Simulation summary

Pb₄SnTe₅ (space group R3̄m, No. 166)
functional: PET-OMat-S (machine-learned potential)
atomic volume: 35 A^3/atom

Ag₃HgLi₁₂ (space group Pm3̄m, No. 221)
functional: SevenNet-l3i5 (machine-learned potential)
atomic volume: 17 A^3/atom

Rb₂CdI₄ (space group I4/mmm, No. 139)
functional: PBE+D3(BJ)
atomic volume: 45 A^3/atom

TiNbSi₄ (space group Pmma, No. 51)
functional: PET-MAD-S 1.6 (machine-learned potential)
atomic volume: 14 A^3/atom

MoPt2-type VPt₂
functional: GGA-PBEsol
atomic volume: 14 A^3/atom
experimental value: volume = 14.39 Å³/atom (diffraction)

VWMoSi₆ (space group Fmm2, No. 42)
functional: GGA-PBE
atomic volume: 13 A^3/atom

ZrTiCl8 (space group P2)
functional: PET-MAD-S 1.6+D3(BJ) (machine-learned potential)
atomic volume: 26 A^3/atom

ordered Mg₀.₅Zn₀.₅O (space group P4̄m2, No. 115)
functional: GGA-PBEsol
atomic volume: 12 A^3/atom

Ni₃Sn₂S₂ (space group R3̄m, No. 166)
functional: AM05
atomic volume: 16 A^3/atom
experimental value: volume = 16.19 Å³/atom (diffraction)

E-phase TiNiSi
functional: SevenNet-l3i5 (machine-learned potential)
atomic volume: 13 A^3/atom
experimental value: volume = 13.19 Å³/atom (diffraction)

Al5InAs3P3 (space group P1)
functional: MACE-MPA-0+D3(BJ) (machine-learned potential)
atomic volume: 22 A^3/atom

Pt2Si3 (space group P63/mmc)
functional: GGA-PBEsol
atomic volume: 16 A^3/atom

AlTaO₄ (space group P2/c, No. 13)
functional: MACE-MPA-0+D3(BJ) (machine-learned potential)
atomic volume: 10 A^3/atom
experimental value: AlTaO4 (C2/m): volume = 11.73 Å³/atom (diffraction)

ordered SbSn₁.₇₅Ge₀.₂₅ (space group P2, No. 3)
functional: GGA-PBEsol
atomic volume: 27 A^3/atom

FePt₂Ni₂ (space group R3̄m, No. 166)
functional: MACE-MPA-0 (machine-learned potential)
atomic volume: 13 A^3/atom

HfTiS₂Se₂ (space group P2/m, No. 10)
functional: PBE+D3(BJ)
atomic volume: 21 A^3/atom

LaY₂NbO₇ (space group Cmcm, No. 63)
functional: GGA-PBEsol
atomic volume: 13 A^3/atom

MgZnSiGeO₆ (space group R3, No. 146)
functional: SevenNet-0 (machine-learned potential)
atomic volume: 10 A^3/atom

hcp La
functional: PET-OMat-S (machine-learned potential)
atomic volume: 38 A^3/atom
experimental value: La (Fm-3m): volume = 37.03 Å³/atom (diffraction)

Ba4Sn2TiRuO12 (space group I4/mmm)
functional: GGA-PBE
atomic volume: 14 A^3/atom

ordered PdSe₀.₇₅S₁.₂₅ (space group R3, No. 146)
functional: GGA-PBE
atomic volume: 19 A^3/atom

ThCr2Si2-type BaRh₂As₂
functional: PET-MAD-S 1.6 (machine-learned potential)
atomic volume: 21 A^3/atom

CdZn₃S₃Se (space group R3m, No. 160)
functional: r²SCAN+rVV10
atomic volume: 21 A^3/atom

CuAl (space group P4/mmm, No. 123)
functional: EAM (force field)
remark: doubtful: it relaxed to a cell whose proportions differ from the given one's by over 8%
atomic volume: 13 A^3/atom
experimental value: CuAl (C2/m): volume = 14.03 Å³/atom (diffraction)